Calculations on Al3As3Si3SeS2 (space group No. 157) with rev-vdW-DF2 yield a computed band gap of 0.96 eV.
With HSE06, we obtain for Al5As4Sb (space group I-4) a computed band gap of 1.99 eV.
Calculations on ZnLi2Br2Cl2 (space group No. 35) with HSE06 yield a computed band gap of 5.36 eV.
Calculations on potassium iridium selenide (KIrSe2) (space group No. 160) with HISS+SOC yield a computed band gap of 2.42 eV.
With r2SCAN, we obtain for ordered W0.375Mo0.625 (space group No. 123) (at the lattice parameters of W3Cr5) a computed band gap of 0.00 eV.
With HSE06, we obtain for ordered Ba0.5Sr0.5Zn2 (space group No. 191) (at the lattice parameters of BaSrAu4) a computed band gap of 0.00 eV.
With LDA, we obtain for Hf2MoNi (space group P4/mmm) a computed band gap of 0.00 eV.
With r2SCAN+SOC, we obtain for Nb3WMo4 intermetallic (space group No. 123) a computed band gap of 0.00 eV.
Calculations on CaZrP2O8 (space group P-3m1) with HSE06 yield a computed band gap of 5.30 eV.
Calculations on lead cadmium tin antimonide (PbCdSn2Sb4) (space group No. 82) with PBEsol yield a computed band gap of 0.00 eV.
With GW (G0W0 from HSE06), we obtain for MgZn5Se6 (space group P3m1) a computed band gap of 3.05 eV.
Calculations on chalcopyrite AgAlSe2 (space group I-42d) with HISS yield a computed band gap of 2.79 eV. Measurements on AgAlSe2 (I-42d) find a band gap of 2.5 eV.
Calculations on ordered KLiSe0.5Te0.5 (space group No. 99) with HSE06 yield a computed band gap of 3.24 eV.
With HSE06, we obtain for zirconium molybdenum nitride (ZrMoN) (space group No. 129) ([110] axis strained uniaxially by +0.5%) a computed band gap of 0.00 eV.
Calculations on AlB2N3 (space group No. 44) (+1% (010) biaxial strain) with HSE06 yield a computed band gap of 4.56 eV.
Calculations on Ti2Ru (space group P4/mmm) with HSE12 yield a computed band gap of 0.00 eV.
With HISS, we obtain for LaTiIr2Ga (space group I-4m2) a computed band gap of 0.00 eV.
Calculations on CuSr2O2F2 (space group No. 139) with vdW-DF2 yield a computed band gap of 0.00 eV.
With HSE06, we obtain for SiSeH2 (space group Cm) (on the lattice of SiSH2) a computed band gap of 2.07 eV.
With HSE06, we obtain for titanium chromium nitride (Ti2CrN) (space group No. 166) a computed band gap of 0.00 eV.
Calculations on cubic antiperovskite Mg3NSb (at 15 gigapascals) with WC yield a computed band gap of 0.89 eV. In the lab, Mg3NSb (Pm-3m) shows a smallest direct gap of 1.3 eV (film, 295 K, optical absorption onset).
With HSE06, we obtain for Ba10CaLa intermetallic (space group No. 139) (-2% (100) biaxial strain) a computed band gap of 0.00 eV.
With r2SCAN+D3(BJ), we obtain for InGa3Te2S2 (space group P3m1) (at 6 GPa) a computed band gap of 0.18 eV.
Calculations on B2NP (space group No. 160) with HSE06 yield a computed band gap of 0.96 eV.
With HISS, we obtain for HfNbCAl (space group No. 186) a computed band gap of 0.00 eV.
With r2SCAN, we obtain for cubic antiperovskite Na3OI a computed band gap of 2.83 eV.
With WC, we obtain for yttrium silver silicide (Y2AgSi) (space group No. 38) a computed band gap of 0.00 eV.
With DD-RSH-CAM, we obtain for anatase (titanium dioxide) a computed band gap of 4.65 eV. Measurements on it find a band gap of 3.2 eV (anatase).
Calculations on wurtzite boron phosphide (space group No. 186) (-3% (0001) biaxial strain) with r2SCAN yield a computed band gap of 0.74 eV. Experimentally, unstrained BP (F-43m) has a band gap of 2.1 eV.
With HSE12s, we obtain for cadmium zinc selenide (Cd2Zn5Se7) (space group No. 160) (at the lattice parameters of Cd2Zn5S7) a computed band gap of 2.34 eV.
Calculations on chalcopyrite TlCuTe2 with HSE06 yield a computed band gap of 0.00 eV. Experiment gives TlCuTe2 (phase not stated) a band gap of 0.9 eV.
Calculations on KB3S5 (space group P1) (-2.4% uniaxial strain along [010]) with GW (G0W0 from HSE06) yield a computed band gap of 4.60 eV.